Calculated properties

compound, symmetry, system, functional, remark, theoretical VBM–CBM gap [eV], measured
ordered GaP₀.₄As₀.₄Sb₀.₂, Imm2, -, HSE06+D3(BJ)-ATM, -, 1.29, -
NaMgAs, P4/nmm, "(001) surface, 14.4 Å film", HSE03, -, 1.48, -
ordered Sn₀.₅Ge₀.₅O₂, I4̄m2, -, HSE06@PBE, -, 3.09, -
Fe₃Sn(110) surface, Fm3̄m, 8.4 Å film, RPBE, -, 0.00, -
AlAs₂Ga₂P(112̄0) surface, P3m1, 8.0 Å film, PBE+D3(BJ), -, 1.22, -
AlGaInN₃, Cm, -, HSE06@PBE, -, 2.43, -
As₂OSr₄(100) surface, I4/mmm, 12.2 Å film, DFT-PBE, -, 0.00, -
ordered Sn₀.₅Ge₀.₅S₀.₂₅Se₀.₇₅, Pm, "atomically thin sheet, 2 layers", DFT-HSE06, "doubtful: the step to a band edge, which was taken from another method's bands, may not hold here", 0.56, -
zincblende aluminum monophosphide, -, -, DFT-r2SCAN, -, 1.93, band gap 2.5 eV (300 K)
ordered PtGe₀.₅Si₀.₅, P2₁/m, -, rSCAN, -, 0.00, -
AgO (silver monoxide), -, "film, in (101) orientation,, about 8 Å thick", DFT-HSE06, -, 0.00, -
ordered Hf₀.₅Zr₀.₅S₀.₅SeTe₀.₅, -, atomically thin sheet, HSEsol, -, 0.66, -
beta-GaSe, P63/mmc, "sheet, 3 layers", HSE06@PBE, -, 2.00, "GaSe (P63/mmc): band gap 3.5 eV (film, doped, 1 layer, 77 K, scanning tunnelling spectroscopy)"
ordered Ga₀.₈Al₀.₂As(100) surface, Imm2, 4.0 Å film, DFT-PBEsol, "doubtful: the k-points may have missed a band edge, or a crossing of bands", 1.62, "Ga0.8Al0.2As (alloy, F-43m): band gap 1.76 eV (film, low temperature, -400 mV bias, photocurrent onset)"
BaRu2P2, I4/mmm, -, DFT-r2SCAN, -, 0.00, -
ordered Sn₀.₂₅Ge₀.₇₅Se, Pm3̄m, -, DFT-PBEsol, -, 0.00, -
monoclinic hafnium dioxide(001) surface, P2₁/c, 5.3 Å film, DFT-PBE, "doubtful: the cells may differ in a second way, such as a distortion that only some of them made, so their differences needn't come from the stated change", 4.37, bulk HfO2 (P21/c): band gap 5.9 eV
vanadium(IV) oxide(R), -, "(100) surface, 6.8 Å film", RPBE, -, 0.00, bulk VO2 (monoclinic): band gap 0.7 eV (semiconducting phase below 67 C)
Sc2Al, P63/mmc, "(10-10) surface, 8.4 Å film", DFT-PBEsol, -, 0.00, -
cubic double perovskite barium yttrium niobate(110) surface, -, 9.0 Å film, HSE06@PBE, -, 3.85, "bulk Ba2YNbO6 (Fm-3m): band gap 3.8 eV (powder, diffuse reflectance)"
ordered Al₀.₈₇₅Ga₀.₁₂₅Te₀.₃₇₅Se₀.₃₇₅S₀.₂₅, Pm, -, PBE+D3(BJ), -, 0.93, -
GeTe, Pnma, "(001) surface, 6.4 Å film", DFT-PBE, -, 0.68, bulk GeTe (amorphous): optical gap 0.7 eV (amorphous)
Cd₂SSe₂Zn(100) surface, I4̄m2, 6.3 Å film, DFT-PBE, -, 1.56, -
cubic gallium(III) antimonide(110) surface, -, 17.1 Å film, DFT (LDA), -, 0.38, "bulk GaSb (zinc blende, F-43m): band gap 0.73 eV (300 K, direct)"